Computed values

[HSE06] gamma′-Ni3Al in Pm-3m: spin moment of Ni = 0.57 μB; vs measured: ordered moment 0.075 μB (cubic Cu3Au type (L1_2), for Ni, magnetisation)
[r2SCAN] hexagonal dinickel phosphide: spin moment of Ni = 0.00 μB
[HSE06+D3] nickel orthovanadate in Cmce (remark: D3 may have made this false): spin moment of Ni = 1.70 μB; vs measured: ordered moment 2.28 μB (single crystal, for Ni, 0.1 K, single-crystal neutron diffraction)
[vdW-DF3-opt2] Ba2NiWO6 in Fm-3m: spin moment of Ni = 1.54 μB; vs measured: ordered moment 2.3 μB (perovskite, for Ni, neutron diffraction)
[BEEF-vdW] LaNi12B6 (lanthanum nickel boride) in Cmc2_1: spin moment of Ni = 0.00 μB
[r2SCAN+rVV10] pyrite-type nickel diselenide: spin moment of Ni = 1.19 μB
[LDA] Yb2Ni12P7 (ytterbium nickel phosphide) in P-6: spin moment of Ni = 0.00 μB
[r2SCAN+D4] CdCl2-type NiI2 in R-3m: spin moment of Ni = 1.41 μB; vs measured: ordered moment 1.6 μB (for Ni, at 4.2 K)
[r2SCAN] nickel subsulfide in R32: spin moment of Ni = 0.00 μB
[revPBE] Ba3NiO9Sb2 in P6_3mc: spin moment of Ni = 1.49 μB
[r2SCAN] cubic Heusler GaMnNi2: spin moment of Ni = 0.57 μB, spin moment of Mn = 3.66 μB; vs measured: ordered moment 0.24 μB (L2_1, for Ni, extrapolated to 0 K by fit, polarised neutron scattering), ordered moment 3.05 μB (for Mn, 220 K, powder neutron diffraction)
[LDA] Ni-V-Ga compound Ni2VGa in Fm-3m: spin moment of Ni = 0.00 μB, spin moment of V = 0.00 μB